SnHfO4 in Pmmm
functional: GGA-PBEsol
reciprocal of the direction-averaged inverse hole effective mass: 1.653 m_0

Ge2In2O5 in P-3m1
functional: LDA
remark: doubtful: the gap is so narrow that the bands may be inverted
reciprocal of the direction-averaged inverse hole effective mass: 1.224 m_0

C15 HfZn2 in Fd-3m
functional: vdW-DF-C09
vL (polycrystal): 4.625 km/s
vt (polycrystal): 2.644 km/s
θD from elastic constants: 348.9 K
measured: Debye temperature = 289 K (calorimetric, low-temperature thermal measurement)

GeZr2O6 in C222
functional: MACE-MPA-0 (machine-learned potential)
minimum optical phonon frequency ω_min at the Γ point (imaginary modes negative): -37.65 1/cm

TiBr2, sheet, on the lattice of ZrBr2
functional: LDA
valence band maximum below the vacuum level: 4.5 eV

orthorhombic ZnSiN2 in Pna2_1
functional: PET-MAD-S 1.6 (machine-learned potential)
volume per atom: 10 Å^3/atom

NbTaK2O6 in Fm-3m
functional: r²SCAN+rVV10
remark: doubtful
reciprocal of the direction-averaged inverse hole effective mass: 1.457 m_0

ordered Sn0.3Si0.7 in R3m, biaxial ε∥ = -1.6%, (0001) plane
functional: r²SCAN
a: 4.023 Å
length of lattice vector c: 50.63 Å
crystal density: 3.879 g/cm³
⟨dNN⟩: 2.433 Å
shortest Sn–neighbor distance in the first coordination shell: 2.522 Å
distance from Sn to its farthest first-shell neighbor: 2.606 Å